Computed values

Q: What does revPBE give for colquiriite LiCaAlF₆?
A: The bulk modulus is 58 GPa.

Q: What does DFT (PBE) give for zinc blende InP [F4̄3m]?
A: The TO phonon at Γ is 284 cm⁻¹.
When it is measured, the zone-centre TO phonon is 304 cm⁻¹ (300 K, Raman).

Task: estimate the PET-OMat (a learned potential that was trained on PBE), at its own relaxed structure and not DFT's result for zinc blende BeS [F4̄3m].
Answer: volume 14.5 Å³/atom

Q: What does PBE+U give for LuFe2O4 [R-3m]?
A: The energy of formation is -2.39 eV/atom.

Q: What does optB88-vdW give for calcite-type CoCO₃ (remark: in its own antiferromagnetic order)?
A: The net moment is 0.00 μB/atom.

Task: estimate the AM05 result for 1T-NiTe2 [P-3m1].
Answer: lattice constant a 3.831 Å and lattice constant c 5.148 Å
In the lab, it shows a = 3.869, c = 5.308 Å (melonite, cadmium iodide type).

Task: estimate the DFT (PBEsol) result for skutterudite CeOs₄P₁₂.
Answer: elastic constant C33 364 GPa, elastic constant C44 121 GPa and elastic constant C66 121 GPa

Q: What does DFT (PBE) give for tetragonal CaWO₄?
A: The bulk modulus is 72 GPa.
When CaWO4 (I41/a) is measured, the bulk modulus is 77.28 GPa (tetragonal, 295 K, adiabatic, Hill average of single-crystal elastic constants).

Q: What does revPBE give for Ba2Cu3O4Cl2 [I4/mmm]?
A: The volume is 21.0 Å³/atom.
As measured, it has a volume of 19.10 Å³/atom (diffraction).

Q: What does r²SCAN+D3 give for Na₂SiO₃ [Cmc2₁]?
A: The energy of formation is -2.60 eV/atom.
In the lab, it shows a formation enthalpy of -1554.9 kJ/mol (298 K).

Task: estimate the rVV10 result for ZnCr2Se4 [Fd-3m].
Answer: lattice constant a 10.661 Å
Experiment gives it a = 10.443 Å (cubic).

Q: What does PBE0 give for Ba₂BiInS₅ [Cmc2₁]?
A: The theoretical band gap is 2.99 eV.
In the lab, it shows a band gap of 1.55 eV (UV-vis-NIR optical absorption).

Task: estimate the revPBE+D3 result for KSi₂P₃ [C2/c].
Answer: lattice constant a 10.006 Å, lattice constant b 10.005 Å, lattice constant c 20.912 Å and cell angle β 96.89 degrees

Task: estimate the PBE0 result for NH4Cl [P-43m].
Answer: bulk modulus 23 GPa
Experiment gives NH4Cl (solid, Pm-3m) a bulk modulus of 18.2 GPa (single crystal, 300 K, from single-crystal elastic constants, cubic).

Q: What does HSE06+D3 give for Cr₂GeC MAX phase [P6₃/mmc]?
A: The volume is 11.9 Å³/atom.

Q: What does vdW-DF2, under hydrostatic pressure give for FeOCl [Pmmn]?
A: The bulk modulus is 28 GPa.
When FeOCl (Pmmn) is measured, the bulk modulus is 45 GPa (FeOCl type, 6 K, XRD equation of state).

Task: estimate the DFT (r2SCAN) result for Mo₂BC [Cmcm].
Answer: cohesive energy 6.55 eV per atom

Task: estimate the r²SCAN0 result for Dy₄GaSbS₉ [Aea2].
Answer: volume 21.8 Å³/atom
Experiment gives it a volume of 21.73 Å³/atom (293 K, diffraction).

Task: estimate the r²SCAN+rVV10 result for K2CuNbS4 [Fddd].
Answer: theoretical least direct gap 2.41 eV

Q: What does r²SCAN+D3 give for trirutile MgTa₂O₆ (remark: of the electrons alone, at long wavelengths)?
A: The refractive index is 2.16 and the birefringence is 0.0983.
As measured, it has a refractive index of 2.07 (in the basal plane, direct focusing in a polarizing microscope).

Q: What does r²SCAN+D3 give for AgSbO3 [Fd-3m]?
A: The lattice constant a is 10.252 Å.
As measured, AgSbO3 (Fd-3m) has a = 10.27 Å (powder X-ray diffraction).

Q: What does PBE0 give for topaz-OH (Al₂SiO₄(OH)₂) [Pnma]?
A: The lattice constant a is 8.951 Å, the lattice constant b is 8.534 Å and the lattice constant c is 4.669 Å.

Task: estimate the RPBE result for alpha-GaF₃.
Answer: volume 13.3 Å³/atom
Experiment gives it a volume of 11.77 Å³/atom (293 K, diffraction).

Task: estimate the DFT (PBEsol) result for NaCl-type YbAs.
Answer: elastic constant C33 167 GPa, elastic constant C44 17.6 GPa and elastic constant C66 17.6 GPa
Experimentally, YbAs (Fm-3m) has a C44 of 47 GPa (NaCl structure, single crystal, Brillouin scattering).

Q: What does PBE0 give for hexagonal MgB₂?
A: The elastic constant C33 is 300 GPa, the elastic constant C44 is 77.8 GPa and the elastic constant C66 is 182 GPa.

Task: estimate the HSE06+D3 result for rock-salt CsF [Fm-3m] (remark: of the electrons alone, at long wavelengths).
Answer: refractive index 1.50 and birefringence 0.000
In the lab, it shows a refractive index of 1.478 (291 K).

Task: estimate the PBE+D3 result for LiSrAl₃N₄ [P1̄].
Answer: lattice constant a 5.819 Å, lattice constant b 7.449 Å, lattice constant c 9.895 Å, cell angle α 83.51 degrees, cell angle β 76.79 degrees and cell angle γ 79.55 degrees

Q: What does PBE0 give for t-Na₃SbS₄ (remark: the highest polar mode's)?
A: The TO phonon at Γ is 403 cm⁻¹.

Q: What does r²SCAN+D4 give for ZrPd [Cmcm]?
A: The lattice constant a is 3.359 Å, the lattice constant b is 10.394 Å and the lattice constant c is 4.335 Å.

Q: What does r²SCAN+D3 give for rutile ZnF₂ [P4₂/mnm]?
A: The elastic constant C33 is 208 GPa, the elastic constant C44 is 38.4 GPa and the elastic constant C66 is 88.3 GPa.
Experimentally, it has a C33 of 192.2 GPa, a C44 of 39.5 GPa and a C66 of 80.7 GPa.

Q: What does DFT (r2SCAN) give for antiferroelectric orthorhombic PbHfO₃?
A: The energy of formation is -2.76 eV/atom.

Q: What does rVV10 give for Tl₃AsS₄ [Pnma]?
A: The volume is 28.3 Å³/atom.
In experiments on it, the volume is 27.39 Å³/atom (diffraction).